| Formula | Symmetry | Case | measured | Method | Remark | Volume [Å³ per atom] |
|---|---|---|---|---|---|---|
| Mo2S3Se | R3m | -3% isotropic strain within the (0001) plane | - | MACE-MPA-0+D3(BJ) (machine-learned potential) | - | 17 |
| lanthanum hexaboride | Pm-3m | - | volume = 10.26 Å³/atom (diffraction) | AM05 | - | 10 |
| manganese metal | Im-3m | - | Mn (I-43m): volume = 12.21 Å³/atom (298 K, diffraction) | r2SCAN meta-GGA | not the ground state | 11 |
| KLi6BiO6 | R-3m | +0.5% uniaxial strain along [1-100] | unstrained KLi6BiO6 (R-3m): volume = 10.65 Å³/atom (293 K, diffraction) | DFT (PBE) | - | 11 |
| AsSbSe3 | R3m | - | - | PBE+D3(BJ) | - | 24 |
| CoTiLa2O6 | Fm-3m | P = 8 GPa | - | DFT (PBEsol) | doubtful | 11 |
| spinel zinc orthostannate | Fd-3m | - | - | DFT (PBEsol) | - | 11 |
| AlNbHfC | P-3m1 | P-3m1-ordered, unlike-pair fraction 0% | - | DFT (PBE) | - | 16 |
| W4SSe7 | Pm | +1% isotropic strain within the (001) plane | - | PBE+D3(BJ) | - | 20 |
| Mg2ZnO3 | P3m1 | +1.6% biaxial strain in the (0001) plane | - | rigid-ion Morse (force field) | - | 12 |
| rhodochrosite (MnCO3) | R-3c | no spin | MnCO3 (R-3c): volume = 10.32 Å³/atom (diffraction) | DFT (PBE) | - | 9 |
| Mo2TiZrSi4 | Pmm2 | - | - | DFT (PBE) | - | 16 |
| AuAg2Sn3 | Cmmm | - | - | PET-OMat-S (machine-learned potential) | - | 23 |
| Hf3S2Se3Te | P3m1 | -1.2% isotropic strain within the (0001) plane | - | rev-vdW-DF2 | - | 24 |
| aluminum nitride | Fm-3m | - | AlN (P63mc): volume = 10.43 Å³/atom (diffraction) | PW91 | - | 8 |
| Pb2GeSi | C222 | - | - | DFT (PBEsol) | - | 24 |
| MnZr3Hf4 | Pmm2 | - | - | MACE-MPA-0 (machine-learned potential) | - | 22 |
| SbScS2Te | Imm2 | - | - | PET-OMAD-S (machine-learned potential) | - | 30 |
| Al5Ta3 | Pmmm | +1.2% isotropic strain within the (010) plane | - | DFT (PBE) | - | 17 |
| Zr2SSe3 | P3m1 | - | - | PBE+D3(BJ) | - | 24 |
| Al4PAs3 | Pmm2 | -0.8% biaxial strain in the (001) plane | - | r2SCAN meta-GGA | - | 22 |
| PdMnTe2 | P-3m1 | - | - | DFT (PBEsol) | - | 21 |
| orthorhombic barium plumbate | - | +2.4% isotropic strain within the (001) plane | unstrained BaPbO3 (Imma): volume = 15.44 Å³/atom (diffraction) | PET-OMat-S (machine-learned potential) | - | 17 |
| W3GeSi5 | Imm2 | -1.6% biaxial strain in the (001) plane | - | PET-MAD-S 1.6 (machine-learned potential) | - | 13 |
| Ti | Im-3m | - | volume = 17.68 Å³/atom (298 K, diffraction) | r2SCAN meta-GGA | - | 17 |
| 1T-TaSe2 | P-3m1 | - | TaSe2 (P63/mmc): volume = 21.67 Å³/atom (diffraction) | DFT-LDA | - | 20 |
| Mo4SSe7 | Pm | under uniaxial strain of +2.4% in the [100] direction | - | PET-MAD-S 1.6+D3(BJ) (machine-learned potential) | - | 21 |
| W3Ag | P2/m | +1% biaxial strain in the (010) plane | - | AM05 | - | 16 |
| alpha-Sn | Fd-3m | - | volume = 34.19 Å³/atom (diffraction) | DFT (PBE) | - | 37 |
| HfGeSi2O8 | P3m1 | P = 1.5 GPa | - | r2SCAN meta-GGA | - | 20 |
| Pt2PdFe | P4/mmm | - | - | EAM (force field) | not the ground state | 14 |
| Hf2TiVO8 | Cm | -1.5% uniaxial strain along [001] | - | CHGNet 0.3.0+D3(BJ) (machine-learned potential) | - | 13 |